Al₅In₂As₇ (No. 119), +1.5% biaxial strain in the (110) plane by GGA-PBEsol → conduction-band effective mass 0.07 m0
Co₈MoNbTa₂ (No. 156), +1.6% uniaxial strain along [0001], other dimensions held by GGA-PBE → net spin moment 0.51 μB per atom
Pt₃CoZr₄Si₄ (No. 6) by SevenNet-l3i5 (machine-learned potential) → bulk elastic modulus 178 GPa
Al₂Ni (No. 164), -0.8% uniaxial strain along [0001] by PET-MAD-S 1.6 (machine-learned potential) → lowest ω_opt(Γ) (< 0 if imaginary) 191.8 cm-1
wurtzite CdS by GGA-PBE → conduction-band effective mass 0.13 m0 [experiment: electron mass = 0.21 m_e (average weighted mass)]
SnGeSb₂Te₅ (No. 8), +1% biaxial strain in the (010) plane by GGA-PBEsol → volume 31.7 Å^3/atom
PdLi₂O₂ (No. 71), +1% biaxial strain in the (100) plane by GGA-PBE → computed Eg 1.13 eV
ScNaF4 (R-3m) by HSEsol → computed Eg 8.53 eV
ordered ZnSe₀.₄Te₀.₆ (No. 119) by DFT-LDA → conduction-band effective mass 0.08 m0
InAlPSb (Pmm2) by PBEsol+D3(BJ) → volume 26.1 Å^3/atom
rock-salt HfN (Fm-3m) by vdW-DF-cx (remark: without LO-TO splitting) → top zone-centre optical mode 513 cm-1
wurtzite BP (P63mc) by PBE0@PBE → computed smallest valence-to-conduction band gap at the same k-point 4.271 eV [experiment: BP (F-43m): smallest direct gap = 4.25 eV (film, photo- and electroreflectance)]
CoFe₂MnB₂ (No. 8) by SevenNet-0 (machine-learned potential) (remark: without LO-TO splitting) → top zone-centre optical mode 572 cm-1
ordered Ge₀.₅Sn₀.₅TaC (No. 156) by PET-MAD-S 1.6 (machine-learned potential) → formation enthalpy 0.30 eV per atom
Sr2RuSnO6 (C2/m) by r2SCAN meta-GGA → density of states within about 0.2 eV of the Fermi energy 0.430 states/eV per atom, spin polarisation in the vicinity of the Fermi level -100 %, largest atomic spin magnetic moment 1.476 Bohr magnetons
Al₃Pt₂ (No. 164) by GGA-PBE → lattice parameter along the a axis 4.239 Å, c lattice constant 5.239 Å, theoretical density 9.597 g/cm3, mean NN distance 2.532 Å [experiment: a = 4.208, c = 5.172 Å (Ni2Al3 type); Al3Pt2 (phase not stated): density = 9.862 g/cm³ (phase stable below 1794 K, X-ray)]
GaAlPSb (R3m), +1% biaxial strain in the (0001) plane by GGA-PBE → lowest ω_opt(Γ) (< 0 if imaginary) 70.61 cm-1
ZrNbO₄ (No. 123), +3.6% uniaxial strain along [110] by TPSS → density of states within about 0.2 eV of the Fermi energy 0.702 states/eV per atom
NiCoHfSi₂ (No. 119), +0.75% biaxial strain in the (100) plane by GGA-PBE → computed Eg 0.00 eV
NiPtCoAl (No. 47) by DFT-LDA → net spin moment 0.39 μB per atom
ScInGaN3 (Imm2), -2.4% biaxial strain in the (001) plane by optB88-vdW → computed smallest valence-to-conduction band gap at the same k-point 1.336 eV
CrFeB2 (I41md), +1% uniaxial strain along [110] by SevenNet-l3i5 (machine-learned potential) → volume 8.3 Å^3/atom
CrLaTeO₆ (No. 163), +2.25% uniaxial strain along [11-20] by GGA-PBEsol → volume 13.3 Å^3/atom
HfY₂GeO₇ (No. 8), +1.6% uniaxial strain along [010] by GW (G0W0@PBE) → computed Eg 6.14 eV
hexagonal diamond Si (No. 194), -2.25% biaxial strain in the (0001) plane, other dimensions held by GGA-PBEsol → mean NN distance 2.310 Å, shortest center-to-vertex distance in the Si coordination polyhedron 2.310 Å, longest center-to-vertex distance in the Si coordination polyhedron 2.344 Å
CeSi (Pnma), -1% uniaxial strain along [010] by CHGNet 0.3.0 (machine-learned potential) → energy relative to the unstrained structure 0.391 meV atom⁻¹, uniaxial stress (+ tensile, − compressive) -0.540 GPa
HfTiGe2 (P21/m) by PBE+SOC → computed Eg 0.00 eV
Pd4GeSi3 (Pm), on the lattice of Ni4GeSi3 by GGA-PBEsol → mean NN distance 2.328 Å, mean distance between the palladium site and the 10 closest atoms 2.490 Å
Ag₂Ni (No. 139) by DFT-LDA (remark: doubtful) → density of states within about 0.2 eV of the Fermi energy 0.630 states/eV per atom
CoZrGe₂ (No. 26) by GGA-PBE → density of states within about 0.2 eV of the Fermi energy 0.593 states/eV per atom, spin polarisation in the vicinity of the Fermi level -8.53 %, largest atomic spin magnetic moment 0.183 Bohr magnetons
Ni₂Pd₃VSiGe₂ (No. 6) by GGA-PBE → net spin moment 0.15 μB per atom
Al₃Pd₅ (No. 55), +3% biaxial strain in the (010) plane by GGA-PBEsol → lattice parameter along the a axis 5.518 Å, cell parameter along the b axis 10.19 Å, c lattice constant 4.136 Å, theoretical density 8.756 g/cm3, mean NN distance 2.531 Å, shortest center-to-vertex distance in the Pd coordination polyhedron 2.457 Å [experiment: Al3Pd5 (Pbam): a = 5.35, b = 10.41, c = 4.03 Å (diffraction, on the paper's own axes); unstrained Al3Pd5 (Pbam): density = 9.073 g/cm³ (X-ray)]